{"compound": "rutile GeO2", "space_group": "P42/mnm", "measured": "formation enthalpy = -580.1 kJ/mol (298.15 K)", "method": "SCAN", "remark": "doubtful: it includes the strain energy of another functional's geometry", "formation energy from the elements [eV atom⁻¹]": -1.85}
{"compound": "MnPtSb", "space_group": "F4̄3m", "method": "PBEsol", "remark": "doubtful: it includes the strain energy of another functional's geometry", "formation energy from the elements [eV atom⁻¹]": -0.21}
{"compound": "W4As4I3Br", "space_group": "Pm", "method": "r2SCAN", "remark": "doubtful: it includes the strain energy of another functional's geometry", "formation energy from the elements [eV atom⁻¹]": 0.14}
{"compound": "CoNiCdGe", "space_group": "P4mm", "method": "PBEsol", "formation energy from the elements [eV atom⁻¹]": -0.11}
{"compound": "RbAg₂I₃", "space_group": "Cmcm", "method": "PET-OMAD-S (machine-learned potential)", "formation energy from the elements [eV atom⁻¹]": -0.74}
{"compound": "SnPtS4", "space_group": "P2/m", "method": "rev-vdW-DF2", "formation energy from the elements [eV atom⁻¹]": -0.51}
{"compound": "MgCdZnO₃", "space_group": "P2₁/m", "method": "r2SCAN", "formation energy from the elements [eV atom⁻¹]": -1.89}
{"compound": "HfPtS₄", "space_group": "P2/m", "method": "optB86b-vdW", "remark": "doubtful: it includes the strain energy of another functional's geometry", "formation energy from the elements [eV atom⁻¹]": -1.04}
{"compound": "SnPbSeTe", "space_group": "P4/nmm", "method": "LAK", "remark": "doubtful: it includes the strain energy of another functional's geometry", "formation energy from the elements [eV atom⁻¹]": -0.40}
{"compound": "W₄TeS₇", "system": "isolated sheet", "method": "PBEsol", "formation energy from the elements [eV atom⁻¹]": -0.69}
{"compound": "PdZnAl", "space_group": "F-43m", "method": "MACE-MPA-0 (machine-learned potential)", "formation energy from the elements [eV atom⁻¹]": -0.42}
{"compound": "SnGeSi₂O₈", "space_group": "Cmm2", "method": "PBE", "remark": "doubtful: it includes the strain energy of another functional's geometry", "formation energy from the elements [eV atom⁻¹]": -1.99}
{"compound": "CoNiSi₄", "space_group": "C2/m", "method": "WC", "remark": "doubtful: it includes the strain energy of another functional's geometry", "formation energy from the elements [eV atom⁻¹]": -0.51}
{"compound": "NbWS2Se2", "space_group": "P-6m2", "method": "LDA", "remark": "doubtful: it includes the strain energy of another functional's geometry", "formation energy from the elements [eV atom⁻¹]": -0.92}
{"compound": "Cs₄Pb₄BrCl₁₁", "space_group": "Pm", "method": "PBEsol", "formation energy from the elements [eV atom⁻¹]": -1.55}
{"compound": "In₃GaTe₄", "space_group": "I4̄2m", "method": "r2SCAN", "formation energy from the elements [eV atom⁻¹]": -0.37}
{"compound": "Ti3C2N", "space_group": "Immm", "method": "PBEsol", "formation energy from the elements [eV atom⁻¹]": -1.30}
{"compound": "VNbSe₅", "space_group": "P2/m", "method": "PBEsol", "formation energy from the elements [eV atom⁻¹]": -0.32}
{"compound": "ε-In₂S₃", "measured": "In2S3 (I41/amd): formation enthalpy = -360 kJ/mol (298 K, thermochemical tables)", "method": "PW91", "remark": "doubtful: it includes the strain energy of another functional's geometry", "formation energy from the elements [eV atom⁻¹]": -0.53}
{"compound": "Ga₅AlAsSb₅", "space_group": "Cm", "method": "LAK", "remark": "doubtful: it includes the strain energy of another functional's geometry", "formation energy from the elements [eV atom⁻¹]": -0.28}
{"compound": "In₂AlGaS₆", "space_group": "R3", "method": "PET-MAD-S 1.6 (machine-learned potential)", "formation energy from the elements [eV atom⁻¹]": -0.83}
{"compound": "Ge₃Sn₅", "space_group": "Cm", "method": "PBEsol", "remark": "doubtful: it includes the strain energy of another functional's geometry", "formation energy from the elements [eV atom⁻¹]": 0.13}
{"compound": "TiP-type HfP", "space_group": "P63/mmc", "method": "r2SCAN+D3(BJ)", "formation energy from the elements [eV atom⁻¹]": -1.48}
{"compound": "Pd₃IrCo₆", "space_group": "Pm", "method": "SevenNet-0 (machine-learned potential)", "formation energy from the elements [eV atom⁻¹]": 0.11}